We ran MACE-MPA-0 (machine-learned potential) on the Ba-La-Co-Ru compound Ba$_{3}$La$_{6}$CoRu$_{2}$ (P$\bar{3}$1m) and found that its V/N is 38.4 Å^3/atom. We ran r²SCAN+rVV10 on SnTiPt$_{2}$Se$_{8}$ (tin titanium platinum selenide) (P2/m) and found that its B$_{0}$ is 35 GPa. We ran DFT-HSE06 on Ca6W2N6O (R-3) (at 6 GPa) and found that its computed band-gap energy is 2.01 eV. When Mg$_{2}$AgAlTe$_{4}$ (magnesium silver aluminum telluride) (I$\bar{4}$2m) ((100) biaxial strain, ε$_{∥}$ = -1.5%, ε$_{⊥}$ = 0) is calculated with PET-OMAD-S (machine-learned potential), the energy relative to the unstrained structure is 3.916 meV per atom and the avg. in-plane stress (+ = tension) is -1.375 GPa. When CaHMgP (R$\bar{3}$m) (+1% biaxial strain parallel to (0001)) is calculated with TPSS, the reciprocal of the direction-averaged inverse hole effective mass is 0.461 m₀, the energy relative to the unstrained structure is 1.315 meV per atom and the avg. in-plane stress (+ = tension) is 1.234 GPa. When rutile stannic oxide (P4$_{2}$/mnm) (+1.5% biaxial strain parallel to (100)) is calculated with MACE-MPA-0 (machine-learned potential), the V/N is 12.7 Å^3/atom. As measured, unstrained SnO2 (P42/mnm) has a volume of 11.92 Å³/atom (diffraction). When zirconium molybdate (ZrMo$_{2}$O$_{8}$) (P$\bar{3}$m1) (uniaxially strained by +1% along [11$\bar{2}$0]) is calculated with rev-vdW-DF2, the unit-cell parameter a is 5.822 Å, the lattice parameter c is 5.648 Å, the volumetric mass density is 4.052 g/cm³, the mean nearest-neighbor separation is 1.796 Å, the shortest center-to-vertex distance in the Mo coordination polyhedron is 1.719 Å and the first-shell Mo bond distance (max.) is 1.802 Å. As measured, unstrained ZrMo2O8 (phase not stated) has a density of 3.9 g/cm³. We ran DFT-HSE06 on the Nb-Mo-Pt compound Nb$_{5}$MoPt$_{4}$ (P4/mmm) (remark: doubtful: it includes the strain energy of another functional's geometry) and found that its formation energy per atom is -0.46 eV/atom.